DFT results

- UOs2 (Fd-3m): DFT (PBEsol) volume 17.2 Å³/atom; vs measured: volume 17.68 Å³/atom (diffraction)
- SbS (P63/mmc, no. 194): DFT (PBEsol) bulk modulus 74 GPa
- C7H8N4Te (P21): rev-vdW-DF2 (remark: doubtful) mean electron mass 4.61 m_e
- CaTiIrAl (P4/nmm, no. 129), -1.5% biaxial strain in the (110) plane, other dimensions held: DFT (r2SCAN) (remark: doubtful: the average over energy may be far from the value at the Fermi level itself, and can even change the other way) density of states within about 0.2 eV of the Fermi level 0.251 states/eV per atom
- MgScNO (Pbcm, no. 57), at 6 GPa: LAK mean electron mass 0.68 m_e
- Pt5NiAs (P4/mmm, no. 123): MACE-MPA-0 (machine-learned potential) volume 15.7 Å³/atom
- USi3 (uranium trisilicide) (Pm-3m, no. 221), +0.5% biaxial strain in the (001) plane: DFT (r2SCAN) density of states within about 0.2 eV of the Fermi level 0.692 states/eV per atom, mean Fermi velocity 4.517 10⁵ m/s, energy relative to the unstrained cell 0.716 meV/atom, mean in-plane stress, positive in tension 1.367 GPa
- ZrNb2ReS8 (P3m1): GFN1-xTB (tight binding) (remark: doubtful: it relaxed to a cell whose proportions differ from the given one's by over 8%) density of states within about 0.4 eV of the Fermi level 0.834 states/eV per atom